CuAgCl₂ in P4̄m2; PBEsol (remark: doubtful: the cell and its end members may not have kept one structure); energy of mixing from CuCl and AgCl in the F-43m structure: 3.467 meV/atom
MnP-type chromium(III) phosphide(100), 5.3 Å slab; PBEsol (remark: doubtful); density of states within about 0.2 eV of the Fermi level: 1.077 states/eV per atom
AlN in Fm-3m, (110) surface, 4.3 Å film; PBE+D3(BJ); work function: 4.30 eV [lab value: AlN (P63mc): work function 4.7 eV]
Gd₈O₈Se₃S in P3̄m1; SevenNet-l3i5 (machine-learned potential); bulk modulus: 103 GPa
MnFeNi₂ in P4/mmm, Cu_Ni, 6.25% Cu-doped; PBE (remark: doubtful); density of states within about 0.4 eV of the Fermi level: 0.905 states/eV per atom; spin polarisation near the Fermi level: -32.84 %
NiCu in P6̄m2; LDA; density of states within about 0.4 eV of the Fermi level: 1.186 states/eV per atom
rock-salt zirconium(III) nitride(001), 15.9 Å slab; PBE (remark: doubtful: it includes the strain energy of another functional's geometry); surface energy: 1.36 J/m²
w-BN in P63mc, (11-20) surface, 10.2 Å film; revPBE; ionization potential: 6.57 eV
Sn₃Hf₃S₆TeSe₅ in P31m; PBE+D3(BJ); formation energy: -0.93 eV per atom
rock-salt PbSe in Fm-3m, Te substituting for Se, 1 in 16; PBE; lattice constant a: 6.242 Å; mean distance from the doped site to its 6 nearest neighbours: 3.198 Å; change in volume per atom: 1.137 %
CrGeTe₂(101̄0) in P3̄m1, 14.4 Å slab; PBE; density of states within about 0.2 eV of the Fermi level: 0.328 states/eV per atom; spin polarisation near the Fermi level: 85.26 %; largest spin moment on one atom: 3.613 μB
δ-Al₃Ni₂(0001), 19.6 Å slab; WC; density of states within about 0.2 eV of the Fermi level: 0.263 states/eV per atom
rhombohedral perovskite BiAlO₃; PBEsol; calculated smallest direct gap: 2.919 eV
ScVAlAs in Pmn2₁; PBEsol; lowest optical phonon at the zone centre (negative if imaginary): 100.4 cm⁻¹
2H-SiC in P63mc, (11-20) surface, 7.7 Å film, hydrogen-capped; PBEsol; ionization potential: 5.13 eV
CdMnZnTe3 in Imm2; PBEsol; net magnetic moment: 0.83 μB per atom
ordered InP₀.₄As₀.₆ in R3m; MACE-MPA-0+D3(BJ) (machine-learned potential); elastic constant C44: 19.77 GPa
Fe₂Ni, (101̄0)-oriented slab, thickness ≈ 10 Å, indexed as {211} in the underlying cubic cell, Mn substituted for the outermost Fe; PBE; net magnetic moment: 2.26 μB per atom
RbW2O6 in Fd-3m; LDA; density of states within about 0.4 eV of the Fermi level: 0.503 states/eV per atom
PdTiMoS₆ in Cm, isolated sheet, 3 layers thick; LDA; density of states within about 0.2 eV of the Fermi level: 0.232 states/eV per atom
MoIr in R-3m, (10-10) surface, 5.5 Å film; PBEsol; work function: 4.70 eV
ordered SnSe₁.₂₅S₀.₇₅ in Cm, isolated sheet, 3 layers thick; LDA (remark: doubtful); mean electron effective mass: 0.32 electron masses
galena (PbS) in Fm-3m, (001) surface, 11.8 Å film; LAK (remark: doubtful: it includes the strain energy of another functional's geometry); surface energy: 0.17 J/m²
TiTaSi₂ in P6̄m2; vdW-DF-cx; density of states within about 0.2 eV of the Fermi level: 0.414 states/eV per atom; mean Fermi velocity: 6.641 10⁵ m/s
ordered TiSi₀.₅Ge₀.₅(010) in C2/m, 5.5 Å slab; PET-OMat-S (machine-learned potential); surface energy: 1.57 J/m²
InGaSc2Al2N6 in Cm; PBEsol; mean distance from Al to its 4 nearest neighbours: 1.934 Å; mean distance from Sc to its 4 nearest neighbours: 2.082 Å
hafnium(IV) oxide(001) in Pbca, 5.0 Å slab; HSE06@PBE; electron affinity: 3.65 eV [lab value: HfO2 (phase not stated): electron affinity 2.5 eV]
wurtzite beryllium monoxide in P6₃mc, (0001) biaxial strain, ε∥ = +2.4%; PBE; calculated widest gap near the Fermi level: 6.939 eV; calculated gap between filled and empty levels: 6.939 eV [lab value: unstrained BeO (wurtzite, P63mc): band gap 10.6 eV]
nickel monoaluminide in P4/mmm, (001) biaxial strain, ε∥ = -1%; PBE; lattice constant a: 2.864 Å; lattice constant c: 2.939 Å
ordered Hf₀.₂₅Zr₀.₅Ti₀.₂₅O₂ in Cmmm, neutral Vac_O (next to 1 Ti and 2 Zr), 24-atom simulation cell; PBEsol; mean outward shift of the defect site's first shell of neighbours: 0.024 Å; largest shift of a host atom: 0.156 Å
Sr₃Fe₂O₅(010) in Immm, 3.8 Å slab; r²SCAN; electron affinity: 1.53 eV
In₂Sc₂GaAlN₆ in Cm; RPBE; mean electron effective mass: 0.29 electron masses